Computed values

Q: What does revTPSS give for rock-salt ScSb (Fm-3m)?
A: The C44 is 24.05 GPa, the isotropic Poisson ratio (VRH) is 0.266, the polycrystalline P-wave velocity is 4.686 km/s, the transverse wave speed cT in a polycrystalline solid is 2.646 km/s and the Debye temperature derived from elastic moduli is 300.0 K.

Task: estimate the DFT (LDA) result for CsCl-type nickel monoaluminide.
Answer: C44 132.7 GPa, isotropic Poisson ratio (VRH) 0.305, polycrystalline P-wave velocity 6.889 km/s, transverse wave speed cT in a polycrystalline solid 3.649 km/s and Debye temperature derived from elastic moduli 539.1 K
Experimentally, NiAl (Pm-3m) has a C44 of 116.8 GPa (single crystal) and a Poisson's ratio of 0.307.

Q: What does PET-OMat-S (machine-learned potential) give for the aluminum zirconium carbide AlZrC2 (R-3m)?
A: The C44 is 33.79 GPa, the isotropic Poisson ratio (VRH) is 0.335, the polycrystalline P-wave velocity is 7.207 km/s, the transverse wave speed cT in a polycrystalline solid is 3.591 km/s and the Debye temperature derived from elastic moduli is 531.3 K.

Q: What does GFN1-xTB (tight binding) give for In2PAs (I-42d)?
A: The C44 is 25.36 GPa, the isotropic Poisson ratio (VRH) is 0.356, the Vickers hardness predicted by an empirical model is 2.867 GPa, the polycrystalline P-wave velocity is 4.075 km/s, the transverse wave speed cT in a polycrystalline solid is 1.927 km/s and the Debye temperature derived from elastic moduli is 214.5 K.

Q: What does PET-MAD-S 1.6 (machine-learned potential) give for TiSiC2 (P-4m2)?
A: The C44 is 86.13 GPa, the isotropic Poisson ratio (VRH) is 0.313, the polycrystalline P-wave velocity is 9.141 km/s, the transverse wave speed cT in a polycrystalline solid is 4.769 km/s and the Debye temperature derived from elastic moduli is 700.2 K.

Task: estimate the MACE-MPA-0 (machine-learned potential) result for the rubidium nitride RbN2 (I4/mmm).
Answer: C44 1.80 GPa and isotropic Poisson ratio (VRH) 0.330

Task: estimate the MACE-MPA-0 (machine-learned potential) result for sudburyite (palladium monoantimonide).
Answer: C44 35.22 GPa, isotropic Poisson ratio (VRH) 0.373, polycrystalline P-wave velocity 3.920 km/s, transverse wave speed cT in a polycrystalline solid 1.763 km/s and Debye temperature derived from elastic moduli 214.1 K

Q: What does DFT-PBE give for zirconium trialuminide (ZrAl3) (Pm-3m) (same cell size and shape as ZrIr3)?
A: The C44 is 107.0 GPa, the isotropic Poisson ratio (VRH) is 0.246, the polycrystalline P-wave velocity is 7.778 km/s, the transverse wave speed cT in a polycrystalline solid is 4.514 km/s and the Debye temperature derived from elastic moduli is 596.2 K.
In experiments on unstrained ZrAl3 (I4/mmm), the Poisson's ratio is 0.19 (single crystal) and the Debye temperature is 577 K (single crystal, 295 K, from elastic constants, ultrasonic velocities).

Q: What does PET-OMat-S (machine-learned potential) give for intermetallic TiAgGa2 (P-6m2)?
A: The C44 is 65.51 GPa, the isotropic Poisson ratio (VRH) is 0.267, the polycrystalline P-wave velocity is 4.736 km/s, the transverse wave speed cT in a polycrystalline solid is 2.669 km/s and the Debye temperature derived from elastic moduli is 345.0 K.

Task: estimate the DFT-PBEsol result for tetragonal caesium superoxide (I4/mmm).
Answer: C44 -0.92 GPa

Task: estimate the PET-OMAD-S (machine-learned potential) result for intermetallic LiMg (P-6m2).
Answer: C44 12.23 GPa, isotropic Poisson ratio (VRH) 0.286, polycrystalline P-wave velocity 5.691 km/s, transverse wave speed cT in a polycrystalline solid 3.116 km/s and Debye temperature derived from elastic moduli 375.6 K

Q: What does PET-OMAD-S (machine-learned potential) give for intermetallic BaCd (R-3m)?
A: The C44 is 11.50 GPa, the isotropic Poisson ratio (VRH) is 0.264, the polycrystalline P-wave velocity is 2.649 km/s, the transverse wave speed cT in a polycrystalline solid is 1.500 km/s and the Debye temperature derived from elastic moduli is 150.7 K.

Task: estimate the PET-OMat-S (machine-learned potential) result for the titanium molybdenum carbide TiMoC (P3m1) (remark: doubtful: the cell is unstable against strain in DFT).
Answer: C44 63.94 GPa, isotropic Poisson ratio (VRH) 0.326, polycrystalline P-wave velocity 6.918 km/s, transverse wave speed cT in a polycrystalline solid 3.516 km/s and Debye temperature derived from elastic moduli 503.0 K

Task: estimate the PET-OMat-S (machine-learned potential) result for intermetallic Ru3Rh (P-6m2).
Answer: C44 124.6 GPa, isotropic Poisson ratio (VRH) 0.269, polycrystalline P-wave velocity 6.324 km/s, transverse wave speed cT in a polycrystalline solid 3.554 km/s and Debye temperature derived from elastic moduli 490.4 K

Task: estimate the DFT-PBEsol result for HfGeS (P4/nmm).
Answer: C44 81.77 GPa, highest phonon frequency at q = 0 for the cell used in the calculation 316.4 cm-1, isotropic Poisson ratio (VRH) 0.231, polycrystalline P-wave velocity 5.308 km/s, transverse wave speed cT in a polycrystalline solid 3.140 km/s and Debye temperature derived from elastic moduli 403.9 K

Task: estimate the PET-OMAD-S (machine-learned potential) result for intermetallic CuPt (P-6m2).
Answer: C44 44.64 GPa, isotropic Poisson ratio (VRH) 0.342, polycrystalline P-wave velocity 4.316 km/s, transverse wave speed cT in a polycrystalline solid 2.115 km/s and Debye temperature derived from elastic moduli 297.8 K
As measured, CuPt (R-3m) has a Debye temperature of 314 K (from the low-temperature heat capacity, on a sample with 50.44 at.% Pt).

Q: What does PET-OMAD-S (machine-learned potential) give for the rubidium mercury oxide Rb2HgO2 (I4/mmm)?
A: The C44 is 9.51 GPa, the isotropic Poisson ratio (VRH) is 0.304, the polycrystalline P-wave velocity is 2.801 km/s, the transverse wave speed cT in a polycrystalline solid is 1.486 km/s and the Debye temperature derived from elastic moduli is 171.5 K.

Q: What does DFT-PBE give for chalcopyrite zinc tin diarsenide (I-42d)?
A: The C44 is 39.96 GPa, the isotropic Poisson ratio (VRH) is 0.262, the polycrystalline P-wave velocity is 4.233 km/s, the transverse wave speed cT in a polycrystalline solid is 2.405 km/s and the Debye temperature derived from elastic moduli is 267.9 K.
In the lab, ZnSnAs2 (I-42d) shows a transverse speed of sound of 2.49 km/s and a Debye temperature of 271.1 K (low-temperature limit).

Task: estimate the DFT-PBEsol result for InAlPSb (P3m1).
Answer: C44 22.63 GPa, isotropic Poisson ratio (VRH) 0.290, Vickers hardness predicted by an empirical model 4.336 GPa, polycrystalline P-wave velocity 4.648 km/s, transverse wave speed cT in a polycrystalline solid 2.528 km/s and Debye temperature derived from elastic moduli 279.1 K

Q: What does DFT-PBE give for iridium (Ir)?
A: The C44 is 254.1 GPa, the isotropic Poisson ratio (VRH) is 0.240, the polycrystalline P-wave velocity is 5.406 km/s, the transverse wave speed cT in a polycrystalline solid is 3.160 km/s and the Debye temperature derived from elastic moduli is 427.6 K.
In experiments on it, the C44 is 270 GPa (0 K), the Poisson's ratio is 0.26, the longitudinal speed of sound is 5.38 km/s (298 K), the transverse speed of sound is 3050 m/s (fcc) and the Debye temperature is 420 K (calorimetric, fit of specific heat).

Q: What does DFT-PBEsol give for the zirconium antimonide ZrSb (Fm-3m)?
A: The C44 is 16.54 GPa, the isotropic Poisson ratio (VRH) is 0.321, the polycrystalline P-wave velocity is 4.596 km/s, the transverse wave speed cT in a polycrystalline solid is 2.359 km/s and the Debye temperature derived from elastic moduli is 272.2 K.

Q: What does MACE-MPA-0 (machine-learned potential) give for intermetallic NbCoCuAl (P4mm)?
A: The C44 is 96.80 GPa, the isotropic Poisson ratio (VRH) is 0.299, the polycrystalline P-wave velocity is 5.914 km/s, the transverse wave speed cT in a polycrystalline solid is 3.164 km/s and the Debye temperature derived from elastic moduli is 442.9 K.

Q: What does PET-OMAD-S (machine-learned potential) give for the gallium aluminum antimonide Ga3AlSb4 (P-4m2)?
A: The C44 is 35.57 GPa, the isotropic Poisson ratio (VRH) is 0.265, the Vickers hardness predicted by an empirical model is 4.065 GPa, the polycrystalline P-wave velocity is 4.008 km/s, the transverse wave speed cT in a polycrystalline solid is 2.267 km/s and the Debye temperature derived from elastic moduli is 245.3 K.

Q: What does SevenNet-0 (machine-learned potential) give for HfTaVC2 (R3m)?
A: The C44 is 62.15 GPa, the isotropic Poisson ratio (VRH) is 0.368, the polycrystalline P-wave velocity is 5.408 km/s, the transverse wave speed cT in a polycrystalline solid is 2.474 km/s and the Debye temperature derived from elastic moduli is 354.8 K.